Calculated properties

Nd$_{4}$Cu$_{2}$O$_{7}$ [No. 12], element: O, site: O3 by BSE on r2SCAN => depth of the O K edge's first peak under the conduction band by the Bethe-Salpeter equation 0.2 eV, linear dichroism of the O K edge 1.11 Mb
Cu2Zn [P-3m1], (10-10) surface by r²SCAN => work function 4.50 eV
YZn$_{2}$SbO$_{6}$ [No. 146] by r²SCAN => formation energy -2.12 eV per atom
CuMgVO$_{4}$ [No. 63] by r2SCAN+U => computed band gap 1.95 eV
AuAsO$_{4}$ [No. 15], temperature: 300, mass of: O, mass: 64.0 by Boltzmann equation in the hybrid HSE06, with O's mass set to 64 => mean lattice thermal conductivity at 300 K by the Boltzmann equation in HSE06, with one element's mass changed 5.21 W/(m K), lattice thermal conductivity in its best direction at 300 K by the Boltzmann equation in HSE06, with one element's mass changed 7.53 W/(m K), lattice thermal conductivity in its worst direction at 300 K by the Boltzmann equation in HSE06, with one element's mass changed 3.00 W/(m K), ratio of the best direction's lattice thermal conductivity to the worst's at 300 K by the Boltzmann equation in HSE06, with one element's mass changed 2.51, mean lattice thermal conductivity with one isotope of each element at 300 K by the Boltzmann equation in HSE06, with one element's mass changed 5.21 W/(m K), mean width of the phonons, as a share of their frequency, at 300 K by the Boltzmann equation in HSE06, with one element's mass changed 1.36 %
CsScMo$_{2}$O$_{8}$ [No. 164] by PBEsol, harmonic => lowest optical phonon at Γ (negative if imaginary) by PBEsol 39 cm⁻¹, highest phonon at Γ without the LO shift by PBEsol 971 cm⁻¹, lowest phonon among the waves that double the cell (negative if imaginary) by PBEsol 20 cm⁻¹, most imaginary phonon (negative, or 0 if there is none) by PBEsol 0 cm⁻¹, top of the phonon spectrum by PBEsol 976 cm⁻¹, mean phonon frequency by PBEsol 348 cm⁻¹
zinc-blende InP by derived from AMSET without the carriers' screening of phonons (r2SCAN's bands fitted to HSE06's, with spin-orbit coupling), and from the phonons' Boltzmann equation (r2SCAN+rVV10) => peak figure of merit with holes at 600 K for the lattice scaled from 300 K 0.082
Ta$_{4}$Ni$_{2}$C [No. 227] by r²SCAN => width of the hyperbolic range of photon energy 0.00 eV, chroma C* 1, lightness L* 77, redness a* 1, yellowness b* 1, least plasma energy over polarisations 1.84 eV
Al$_{2}$Sn$_{4}$O$_{10}$(O$_{2}$) [No. 2], (010) face by r2SCAN+rVV10 => surface energy 0.83 J/m²
ordered Mg$_{0.75}$Zn$_{0.25}$Te [No. 121], temperature: 300 by r²SCAN => lattice thermal conductivity along c at 300 K by the Boltzmann equation in r2SCAN 12.04 W/(m K), rise in the lattice thermal conductivity in r2SCAN at 300 K with one isotope of each element 3.6 %
CuPt-ordered InGaP2 [R3m] by G0W0@r2SCAN => computed excess of the least direct gap over the band gap by G0W0, before the exciton 0.00 eV
ZnWO$_{4}$ [No. 13] by r²SCAN => lattice thermal conductivity along a at 300 K by the Boltzmann equation in r2SCAN 4.16 W/(m K), lattice thermal conductivity along b at 300 K by the Boltzmann equation in r2SCAN 2.59 W/(m K), lattice thermal conductivity along c at 300 K by the Boltzmann equation in r2SCAN 6.36 W/(m K), free path beyond which half of the heat is carried at 300 K by the Boltzmann equation in r2SCAN 12.0 nm, mean lattice thermal conductivity with one isotope of each element at 300 K by the Boltzmann equation in r2SCAN 4.40 W/(m K), share of the heat-carrying phonons' scattering that is by four-phonon collisions at 300 K by the Boltzmann equation in r2SCAN 8.2 % [experimental value: thermal conductivity 4.54 W/(m K) (along c, 300 K, steady-state longitudinal heat flow)]